ZrRhPdCu (Pmmm, no. 47) | sX-LDA | theoretical VBM–CBM gap 0.0 eV
In3Al2P4As (Imm2, no. 44) | PBEsol | cell volume per atom 24 Å³/atom
Pb2TiO4 (I4/mmm), at 6 GPa | PBEsol | cell volume per atom 13 Å³/atom
Ag3AuS2 (R32, no. 155) | MACE-MPA-0 (machine-learned potential) | E_f -0.1 eV per atom
Li4SnSiS6 (P1, no. 1), ε_[100] = +1.5%, uniaxial | HSE06 | lowest photon energy hν with α ≥ 10 μm⁻¹ 3.939 eV | spectral reflectance at 589 nm 13.41 % | n at 589 nm 2.155 | extinction coefficient at 589 nm 0.000 | n at 193 nm 2.661 | extinction coefficient at 193 nm 1.096
åkermanite (dicalcium magnesium disilicate) | PBEsol | single-crystal elastic constant C33 153.8 GPa | single-crystal elastic constant C44 23.50 GPa | VRH Poisson's ratio 0.332 | isotropic aggregate VP 6.851 km s⁻¹ | transverse acoustic velocity vT in polycrystalline form 3.438 km s⁻¹ | θD from elastic constants 491.9 K; vs experiment: C33 = 151 GPa (295 K, piezoelectric resonance), C44 = 30 GPa (295 K, piezoelectric resonance)
Mo2Co (I4/mcm, no. 140) | rMS-RPBEl | cell volume per atom 14 Å³/atom
PZT 50/50 (Pb2ZrTiO6) (Pmm2, no. 25), +1.5% (001) biaxial strain | r2SCAN+rVV10 (remark: doubtful) | hole conductivity effective mass (directional harmonic mean) 0.561 m₀
Co3Ga2Al (I4/mmm), I4/mmm order with 56% unlike pairs | MS-B86bl (remark: doubtful: it includes the strain energy of another functional's geometry) | E_f -0.4 eV per atom
montroydite (mercury(II) oxide) (Pnma, no. 62), ε_[010] = -1.6%, uniaxial | r2SCAN+D3(BJ) | cell volume per atom 16 Å³/atom; vs experiment: unstrained HgO (Pnma): volume = 16.07 Å³/atom (diffraction)
Na2TlNbO4 (I-42m), +1% biaxial strain in the (110) plane | optB86b-vdW | electron effective mass m* 0.67 m₀
Cr2Co3 (I4/mmm, no. 139), P = 10 GPa | r2SCAN (remark: doubtful) | spin polarization ratio near the Fermi energy -14.12 % | largest local spin magnetic moment μ_spin 1.442 μB